Computed values

With PBEsol, we obtain for tetragonal Cu$_{2}$CdTiS$_{4}$ (space group I$\bar{4}$2m) (-2.25% biaxial strain in the (110) plane, other dimensions held) (remark: without LO-TO splitting) an ω$_{max}$(Γ) of 438 1/cm.

As measured, unstrained Mg2As2O7 (C2/m) has a highest zone-centre phonon of 1006 cm⁻¹ (powder, highest infrared absorption maximum). With PET-OMat-S (machine-learned potential), we obtain for thortveitite-type Mg$_{2}$As$_{2}$O$_{7}$ (+1.5% biaxial strain in the (010) plane) (remark: without LO-TO splitting) an ω$_{max}$(Γ) of 928 1/cm.

With PBEsol, we obtain for RhIrO4 (space group Cmmm) (remark: without LO-TO splitting) an ω$_{max}$(Γ) of 751 1/cm.

Calculations on rhombohedral MoSTe (space group R3m) (+2.4% biaxial strain in the (0001) plane) with PBE+D3(BJ) (remark: without LO-TO splitting) yield an ω$_{max}$(Γ) of 403 1/cm.

With PET-OMat-S (machine-learned potential), we obtain for K4ZnCSe (space group R3m) (remark: without LO-TO splitting) an ω$_{max}$(Γ) of 657 1/cm.

With MACE-MPA-0 (machine-learned potential), we obtain for orthorhombic Ba$_{2}$BiNbO$_{6}$ (space group Amm2) (remark: without LO-TO splitting) an ω$_{max}$(Γ) of 705 1/cm.

Measurements on unstrained C (diamond, Fd-3m) find a highest zone-centre phonon of 1332 cm⁻¹ (single crystal, Raman). With AIREBO (force field), we obtain for cubic diamond (C) (-1% biaxial strain in the (001) plane) (remark: without LO-TO splitting) an ω$_{max}$(Γ) of 1686 1/cm.

With MACE-MPA-0 (machine-learned potential), we obtain for monoclinic Pt$_{2}$Ir$_{2}$SiGe$_{3}$ (space group Pm) (remark: without LO-TO splitting) an ω$_{max}$(Γ) of 349 1/cm.

Calculations on monoclinic PtNi$_{3}$SiGe$_{3}$ (space group Pm) with PET-OMat-S (machine-learned potential) (remark: without LO-TO splitting) yield an ω$_{max}$(Γ) of 315 1/cm.

With SevenNet-l3i5 (machine-learned potential), we obtain for orthorhombic GaAlNP (space group Pmc2$_{1}$) (remark: without LO-TO splitting) an ω$_{max}$(Γ) of 566 1/cm.

Calculations on cubic CdZnIn$_{4}$O$_{8}$ (space group F$\bar{4}$3m) with PBE (remark: without LO-TO splitting) yield an ω$_{max}$(Γ) of 591 1/cm.

Calculations on 2H-AlP (+2.25% shear strain between [11-20] and [0001]) with PBEsol (remark: without LO-TO splitting) yield an ω$_{max}$(Γ) of 433 1/cm.

With PBE, we obtain for cubic YPdCd (space group F$\bar{4}$3m) (remark: without LO-TO splitting) an ω$_{max}$(Γ) of 142 1/cm.

Calculations on zinc-blende BeS (-2% uniaxial strain along [001]) with PBEsol+D3(BJ)-ATM (remark: without LO-TO splitting) yield an ω$_{max}$(Γ) of 602 1/cm.

Calculations on cubic K$_{2}$CuMnF$_{6}$ (space group Fm$\bar{3}$m) with MACE-MPA-0 (machine-learned potential) (remark: without LO-TO splitting) yield an ω$_{max}$(Γ) of 386 1/cm.

In experiments on unstrained HgSe (F-43m), the highest zone-centre phonon is 133 cm⁻¹ (90 K, Raman scattering). With PBEsol, we obtain for zinc-blende HgSe (space group F$\bar{4}$3m) (+2.4% biaxial strain in the (111) plane) (remark: without LO-TO splitting) an ω$_{max}$(Γ) of 123 1/cm.

Calculations on cubic Pd$_{2}$LiBi (space group Fm$\bar{3}$m) with PET-OMAD-S (machine-learned potential) (remark: without LO-TO splitting) yield an ω$_{max}$(Γ) of 308 1/cm.

Calculations on orthorhombic B$_{3}$N$_{2}$P (space group Imm2) with GFN1-xTB (tight binding) (remark: without LO-TO splitting) yield an ω$_{max}$(Γ) of 982 1/cm.

Calculations on rhombohedral Mg$_{4}$SiGe (space group R$\bar{3}$m) with PET-MAD-S 1.6 (machine-learned potential) (remark: without LO-TO splitting) yield an ω$_{max}$(Γ) of 293 1/cm.

When AgAlO2 (R-3m) is measured, the highest zone-centre phonon is 711 cm⁻¹ (3-layer polytype, powder, Raman). With MACE-MPA-0 (machine-learned potential), we obtain for rhombohedral AgAlO$_{2}$ (space group R$\bar{3}$m) (remark: without LO-TO splitting) an ω$_{max}$(Γ) of 592 1/cm.

Calculations on a sheet of BiSbSeTe2 (+1.6% uniaxial strain in its plane, at right angles to a shortest lattice vector) with PBE (remark: without LO-TO splitting) yield an ω$_{max}$(Γ) of 171 1/cm.

Experiment gives KF (Fm-3m) a highest zone-centre phonon of 185.8 cm⁻¹. Calculations on rock-salt KF with r2SCAN (remark: without LO-TO splitting) yield an ω$_{max}$(Γ) of 197 1/cm.

With PET-OMat-S (machine-learned potential), we obtain for trigonal NaInB$_{2}$C$_{2}$ (space group P$\bar{3}$m1) (remark: without LO-TO splitting) an ω$_{max}$(Γ) of 887 1/cm.

With SevenNet-l3i5 (machine-learned potential), we obtain for orthorhombic Hf$_{3}$ZrSe$_{8}$ (space group Cmmm) (remark: without LO-TO splitting) an ω$_{max}$(Γ) of 218 1/cm.

With MACE-MPA-0 (machine-learned potential), we obtain for tetragonal Sr$_{3}$Zr$_{2}$SnO$_{9}$ (space group P4/mmm) (remark: without LO-TO splitting) an ω$_{max}$(Γ) of 768 1/cm.

Calculations on orthorhombic SbB$_{3}$N$_{4}$ (space group Pmm2) with GFN1-xTB (tight binding) (remark: without LO-TO splitting) yield an ω$_{max}$(Γ) of 1608 1/cm.

With PBE, we obtain for a sheet of BSb (remark: without LO-TO splitting) an ω$_{max}$(Γ) of 704 1/cm.

With PBE, we obtain for orthorhombic TiMo (space group Cmmm) (remark: without LO-TO splitting) an ω$_{max}$(Γ) of 229 1/cm.

In experiments on BaZrO3 (cubic perovskite, Pm-3m) at ambient pressure, the highest zone-centre phonon is 516 cm⁻¹ (single crystal, infrared reflectivity with Kramers-Kronig analysis). With PBE, we obtain for cubic BaZrO$_{3}$ (space group Pm$\bar{3}$m) (at 1.5 GPa) (remark: without LO-TO splitting) an ω$_{max}$(Γ) of 487 1/cm.

With LDA, we obtain for orthorhombic WMoO$_{6}$ (space group Pmm2) (remark: without LO-TO splitting) an ω$_{max}$(Γ) of 999 1/cm.

With vdW-DF-cx, we obtain for orthorhombic InAlAsSb (space group Pmm2) (+3.6% uniaxial strain along [001]) (remark: without LO-TO splitting) an ω$_{max}$(Γ) of 328 1/cm.

Calculations on tetragonal Al$_{5}$P$_{4}$As (space group I$\bar{4}$) with PBEsol (remark: without LO-TO splitting) yield an ω$_{max}$(Γ) of 430 1/cm.